compound; symmetry; functional; theoretical minimum direct energy gap [eV]; experimental value
BiSeBr; Pmn21; HSE; 2.08; BiSeBr (Pnma): smallest direct gap 1.54 eV (film, room-temperature photoluminescence peak)